At the PBEsol+D3 level, monoclinic Al3AsP2 in Cm shows a calculated band gap of 1.61 eV.
At the rSCAN level, cubic InNb3 in Pm-3n shows a calculated band gap of 0.00 eV. As measured, it has a band gap of 0 eV (a metal, no gap).
According to DFT (LDA), trigonal CoNiPt in P3m1 has a calculated band gap of 0.00 eV.
At the PW91 level, CuAu-type In0.5Ga0.5P shows a calculated band gap of 1.01 eV. In experiments on In0.5Ga0.5P (alloy, F-43m), the band gap is 1.9 eV (295 K).
According to HSE06@PBE, trigonal GaIn3Se2Te2 in P3m1 (remark: doubtful: a single step from semilocal orbitals may not be sound here) has a calculated band gap of 0.34 eV.
According to HSE06@PBE, monoclinic AlAs2Ga2InP2 in Pm ((1,1) superlattice) has a calculated band gap of 1.20 eV.
At the rev-vdW-DF2 level, a sheet of GaSb (two layers, turned 180°, Sb over Ga) shows a calculated band gap of 0.00 eV.
At the DFT-PBEsol level, cubic CoTa2W in Fm-3m shows a calculated band gap of 0.00 eV.
According to DFT-PBE, cubic FeNi6Pt in Fm-3m ((1,1) superlattice) has a calculated band gap of 0.00 eV.
At the SCAN level, Mo6IrPt in Pm-3 (1 + 1 superlattice) shows a calculated band gap of 0.00 eV.
At the PW91 level, a 2D sheet of BiSbSnTe4 shows a calculated band gap of 0.79 eV.
At the GLLB-SC level, monoclinic ordered SnTe0.5S1.5 in C2 shows a calculated band gap of 2.81 eV.